Simulation summary

PbNiIrCd (F-43m); SevenNet-0 (machine-learned potential); formation energy: 0.19 eV atom⁻¹
Cd2Zn3SSe4 (Cm); MACE-MPA-0 (machine-learned potential); isotropic shear modulus μ (Hill approximation): 20.01 GPa; E_Hill: 53.02 GPa; maximum zone-centre phonon frequency ω_max of the modelled cell: 280.6 cm^-1; Hill-averaged Poisson ratio: 0.325; vL (polycrystal): 3.912 km/s; transverse acoustic velocity vT in polycrystalline form: 1.994 km/s
PbNi2Ti (Fm-3m); PBEsol (remark: without LO-TO splitting); top zone-centre optical mode: 185 cm^-1
CrS2 (P-3m1); MS1; magnetic moment: 0.73 Bohr magnetons per atom
AgAu2TeSe3I (Cm), -1.5% uniaxial strain along [001]; r2SCAN; energy relative to the unstrained structure: 0.136 meV/atom; uniaxial stress (tension positive): -0.094 GPa
Ca3GeO (Imma); HSE06; volume: 21.0 A^3/atom; vs experiment: Ca3GeO (Pm-3m): volume = 21.14 Å³/atom (diffraction)
Al2CuLiSe4 (I-4); r2SCAN; static k value: 7.8
HfMgN2 (R-3m); PET-MAD-S 1.6 (machine-learned potential); average lattice thermal conductivity at 300 K: 19.11 W/(m K); in-plane (⊥ c) lattice thermal conductivity at 300 K: 20.96 W/(m K); lattice thermal conductivity κL along c at 300 K: 15.40 W/(m K); average lattice thermal conductivity of the isotopically pure crystal at 300 K: 19.45 W/(m K)